First-principles data

MoTiC2 [R-3m]
functional: optB88-vdW
density of states within about 0.2 eV of the Fermi level: 0.342 states/eV per atom
mean Fermi velocity: 5.108 10⁵ m/s

Cu₂IrNb [P4/mmm, No. 123], same cell size and shape as NbRu₂Ir
functional: DFT-PBEsol
density of states within about 0.2 eV of the Fermi level: 0.984 states/eV per atom
mean Fermi velocity: 3.219 10⁵ m/s
Drude plasma energy (mean over directions): 5.010 eV
Drude plasma energy (in the basal plane): 5.575 eV
Drude plasma energy (along c): 3.622 eV
resistivity times mean free path, ρλ (mean over directions): 7.970 10⁻¹⁶ Ω m²

Ag [Fm-3m], +4.5% shear strain between [110] and [001]
functional: AM05
density of states within about 0.2 eV of the Fermi level: 0.260 states/eV per atom
mean Fermi velocity: 14.16 10⁵ m/s
Drude plasma energy (mean over directions): 9.213 eV
resistivity times mean free path, ρλ (mean over directions): 8.360 10⁻¹⁶ Ω m²
shear stress: 1.873 GPa
experimental value: unstrained Ag (Fm-3m): plasma energy = 9.1 eV (Drude model parameter)

C₃Nb₂Zr [P3̄m1, No. 164], same cell size and shape as Hf₂ZrC₃
functional: DFT-PBEsol
density of states within about 0.2 eV of the Fermi level: 0.325 states/eV per atom
Drude plasma energy (mean over directions): 5.168 eV
Drude plasma energy (in the basal plane): 5.258 eV
Drude plasma energy (along c): 4.985 eV
resistivity times mean free path, ρλ (mean over directions): 11.88 10⁻¹⁶ Ω m²
resistivity times mean free path, ρλ (in the basal plane): 11.54 10⁻¹⁶ Ω m²

Au
functional: DFT-PBEsol
density of states within about 0.2 eV of the Fermi level: 0.284 states/eV per atom
mean Fermi velocity: 13.39 10⁵ m/s
shear modulus (Hill average): 24.31 GPa
Young's modulus (Hill average): 69.73 GPa
elastic constant C11: 194.6 GPa
elastic constant C12: 167.4 GPa
experimental value: shear modulus = 27.6 GPa (fcc, 293 K), Young's modulus = 80 GPa (fcc, 293 K), C11 = 186 GPa (single crystal, 298 K, adiabatic), C12 = 161 GPa

PtAl2 [P-3m1]
functional: DFT (LDA)
density of states within about 0.2 eV of the Fermi level: 0.347 states/eV per atom
mean Fermi velocity: 7.059 10⁵ m/s

YZnSn [P63mc], on the lattice of YAuSn
functional: DFT-PBE
density of states within about 0.2 eV of the Fermi level: 0.481 states/eV per atom

WC-type MoP, -1.5% strain applied along the [112̄0] axis
functional: DFT-PBE
density of states within about 0.2 eV of the Fermi level: 0.394 states/eV per atom
mean Fermi velocity: 6.153 10⁵ m/s
Drude plasma energy (mean over directions): 5.442 eV
resistivity times mean free path, ρλ (mean over directions): 11.23 10⁻¹⁶ Ω m²
energy relative to the unstrained cell: 2.856 meV/atom
uniaxial stress, positive in tension: -4.284 GPa

A15 IrV₃
functional: DFT-PBEsol
density of states within about 0.2 eV of the Fermi level: 0.665 states/eV per atom
shear modulus (Hill average): 131.0 GPa
Young's modulus (Hill average): 336.5 GPa
elastic constant C11: 484.0 GPa
elastic constant C12: 147.4 GPa
elastic constant C44: 110.7 GPa

Hf₂Si [I4/mcm, No. 140], same cell size and shape as Ta₂Si
functional: LDA+SOC
density of states within about 0.2 eV of the Fermi level: 0.420 states/eV per atom

hcp Cd [P63/mmc]
functional: DFT-PBEsol
density of states within about 0.2 eV of the Fermi level: 0.223 states/eV per atom

AgCuAl2 [Fm-3m]
functional: DFT-PBEsol
density of states within about 0.2 eV of the Fermi level: 0.386 states/eV per atom
mean Fermi velocity: 8.960 10⁵ m/s
Drude plasma energy (mean over directions): 7.603 eV
resistivity times mean free path, ρλ (mean over directions): 8.469 10⁻¹⁶ Ω m²

epsilon-H₂Hf, ε_biax = -1.6% in the (001) plane
functional: DFT-r2SCAN
density of states within about 0.2 eV of the Fermi level: 0.202 states/eV per atom
mean Fermi velocity: 4.353 10⁵ m/s
Drude plasma energy (mean over directions): 3.980 eV
Drude plasma energy (in the basal plane): 3.963 eV
Drude plasma energy (along c): 4.012 eV
resistivity times mean free path, ρλ (mean over directions): 17.90 10⁻¹⁶ Ω m²

C₂VWZr [R3m, No. 160]
functional: DFT-r2SCAN
density of states within about 0.2 eV of the Fermi level: 0.299 states/eV per atom
shear modulus (Hill average): 143.1 GPa
Young's modulus (Hill average): 357.9 GPa
elastic constant C11: 436.3 GPa
elastic constant C12: 108.4 GPa
elastic constant C13: 152.2 GPa

CHfNTi [P3m1, No. 156]
functional: DFT-PBEsol
density of states within about 0.2 eV of the Fermi level: 0.397 states/eV per atom
mean Fermi velocity: 4.074 10⁵ m/s
shear modulus (Hill average): 153.8 GPa
Young's modulus (Hill average): 384.9 GPa
elastic constant C11: 496.9 GPa
elastic constant C12: 151.4 GPa

hcp Mg [P6₃/mmc, No. 194], pressurized to 4 GPa
functional: DFT-PBEsol
density of states within about 0.2 eV of the Fermi level: 0.383 states/eV per atom
mean Fermi velocity: 9.763 10⁵ m/s
Drude plasma energy (mean over directions): 7.666 eV
Drude plasma energy (in the basal plane): 7.515 eV
Drude plasma energy (along c): 7.960 eV
resistivity times mean free path, ρλ (mean over directions): 9.520 10⁻¹⁶ Ω m²

cubic ReO3 [Pm-3m]
functional: DFT-r2SCAN
remark: doubtful
density of states within about 0.2 eV of the Fermi level: 0.214 states/eV per atom

ordered Hf₀.₅Ti₀.₅B [P4/mmm, No. 123]
functional: DFT (LDA)
density of states within about 0.2 eV of the Fermi level: 0.565 states/eV per atom
mean Fermi velocity: 6.172 10⁵ m/s

cubic NSc, ε_biax = -2.4% in the (001) plane
functional: AM05
density of states within about 0.2 eV of the Fermi level: 0.036 states/eV per atom
energy relative to the unstrained cell: 21.39 meV/atom
mean in-plane stress, positive in tension: -13.27 GPa

AlWCN [P3m1]
functional: LAK
density of states within about 0.2 eV of the Fermi level: 0.228 states/eV per atom
mean Fermi velocity: 4.151 10⁵ m/s

AlMo₂Nb [P4/mmm, No. 123]
functional: DFT-PBE
density of states within about 0.2 eV of the Fermi level: 0.843 states/eV per atom
mean Fermi velocity: 3.623 10⁵ m/s

hexagonal B₂V
functional: DFT-r2SCAN
density of states within about 0.2 eV of the Fermi level: 0.383 states/eV per atom
mean Fermi velocity: 5.080 10⁵ m/s

AlIn₂N₂Sb [I4̄m2, No. 119]
functional: revTPSS
density of states within about 0.2 eV of the Fermi level: 0.310 states/eV per atom

C₄HfTa₃ [P4/mmm, No. 123]
functional: DFT-PBEsol
density of states within about 0.2 eV of the Fermi level: 0.308 states/eV per atom
shear modulus (Hill average): 219.6 GPa
Young's modulus (Hill average): 536.2 GPa
elastic constant C11: 594.6 GPa
elastic constant C12: 230.7 GPa
elastic constant C13: 135.2 GPa

bcc V, ε_biax = +1.5% in the (110) plane
functional: DFT-r2SCAN
density of states within about 0.2 eV of the Fermi level: 1.673 states/eV per atom
mean Fermi velocity: 4.066 10⁵ m/s
Drude plasma energy (mean over directions): 8.130 eV
resistivity times mean free path, ρλ (mean over directions): 3.565 10⁻¹⁶ Ω m²
energy relative to the unstrained cell: 2.347 meV/atom
mean in-plane stress, positive in tension: 1.681 GPa
experimental value: unstrained V (Im-3m): plasma energy = 5.29 eV (from infrared Drude fit, optical)

A15 AlMo₃ [Pm3̄n, No. 223]
functional: DFT (LDA)
density of states within about 0.2 eV of the Fermi level: 0.421 states/eV per atom

AuCu3-type YIn3 [Pm-3m], +1.5% biaxial strain in the (001) plane, other dimensions held
functional: DFT (LDA)
density of states within about 0.2 eV of the Fermi level: 0.440 states/eV per atom
mean Fermi velocity: 7.287 10⁵ m/s
energy relative to the unstrained cell: 5.205 meV/atom
mean in-plane stress, positive in tension: 2.379 GPa

ordered Ta₀.₅Nb₀.₅Mo [Fm3̄m, No. 225], same cell size and shape as TaWMo₂
functional: PBE+SOC
density of states within about 0.2 eV of the Fermi level: 0.568 states/eV per atom
mean Fermi velocity: 8.182 10⁵ m/s

Pd
functional: DFT-r2SCAN
density of states within about 0.2 eV of the Fermi level: 2.045 states/eV per atom
mean Fermi velocity: 2.923 10⁵ m/s
Drude plasma energy (mean over directions): 7.304 eV
resistivity times mean free path, ρλ (mean over directions): 4.456 10⁻¹⁶ Ω m²
experimental value: plasma energy = 6.5 eV (crystalline, Drude fit)

NbTa3 [P4/mmm], on the lattice of NbMo3
functional: vdW-DF2
density of states within about 0.2 eV of the Fermi level: 1.380 states/eV per atom
mean Fermi velocity: 5.279 10⁵ m/s

Pd2AgSn [P-6m2], on the lattice of Au2AgSn
functional: DFT-r2SCAN
density of states within about 0.2 eV of the Fermi level: 0.342 states/eV per atom
mean Fermi velocity: 7.078 10⁵ m/s
Drude plasma energy (mean over directions): 5.194 eV
Drude plasma energy (in the basal plane): 5.527 eV
Drude plasma energy (along c): 4.454 eV
resistivity times mean free path, ρλ (mean over directions): 15.40 10⁻¹⁶ Ω m²

Rb [Im-3m], +0.8% biaxial strain in the (001) plane
functional: DFT (LDA)
density of states within about 0.2 eV of the Fermi level: 0.890 states/eV per atom
mean Fermi velocity: 7.019 10⁵ m/s